DFT results

orthorhombic PdPtSi2 in Pmc2_1, no. 26, -2% equibiaxial strain in (001)
functional: SevenNet-0 (machine-learned potential)
strain energy per atom: 6.322 meV per atom
avg. in-plane stress (+ = tension): -3.221 GPa

tetragonal Mg3F2Br4 in I4/mmm, no. 139
functional: PBEsol
calculated minimum direct band gap: 3.237 eV

cubic Au in Im-3m, no. 229
functional: r2SCAN
mean atomic volume: 17.9 Å^3/atom
experiment: Au (Fm-3m): volume = 16.88 Å³/atom (293 K, diffraction)

rutile GeO2 in P4_2/mnm, no. 136, -2% equibiaxial strain in (001)
functional: revPBE+D3
mean atomic volume: 9.7 Å^3/atom
experiment: unstrained GeO2 (P42/mnm): volume = 9.26 Å³/atom (diffraction)

Pb3SnO4 in Imma
functional: LDA
remark: doubtful: it includes the strain energy of another functional's geometry
energy per atom referenced to the P4mm atomic arrangement: -7.330 meV per atom

tetragonal MgGeO3 in P4mm, no. 99
functional: PBE+D3(BJ)
conduction-band effective mass: 0.24 m₀

tetragonal VF2Cl in P4/mmm, no. 123
functional: PET-OMat-S (machine-learned potential)
mean atomic volume: 18.7 Å^3/atom

orthorhombic KRbS3 in Cmc2_1, no. 36
functional: LDA
calculated minimum direct band gap: 1.268 eV